La2CrO6 (C2/c): calculated and measured properties

Band gap: expt.: 2.39 eV (powder, diffuse reflectance absorption edge) | calculated: HISS+SOC 4.02 eV; TASK 2.36 eV; r²SCAN 2.26 eV; PBE 2.06 eV; BEEF-vdW 2.24 eV; PBEsol 2.00 eV; GW (G0W0@r2SCAN) 3.92 eV; DD-r2SCANH with spin-orbit coupling 3.92 eV; r2SCAN+rVV10 2.20 eV; HSE06 3.30 eV; optB88-vdW 2.36 eV; r2SCAN+U 2.26 eV; GW (G0W0@PBEsol) 4.43 eV
Volume: expt.: 14.26 Å³/atom (diffraction) | calculated: PBE 14.53 Å³/atom; r²SCAN 14.25 Å³/atom; PBEsol 13.89 Å³/atom; SevenNet-l3i5 (machine-learned potential) 14.52 Å³/atom; r2SCAN+U 14.25 Å³/atom; HSE06 14.23 Å³/atom; r2SCAN+rVV10 14.06 Å³/atom
Highest zone-center phonon (calculated without LO-TO splitting): expt.: 921 cm⁻¹ (powder, Raman) | calculated: r²SCAN 959 cm⁻¹; HSE06 985 cm⁻¹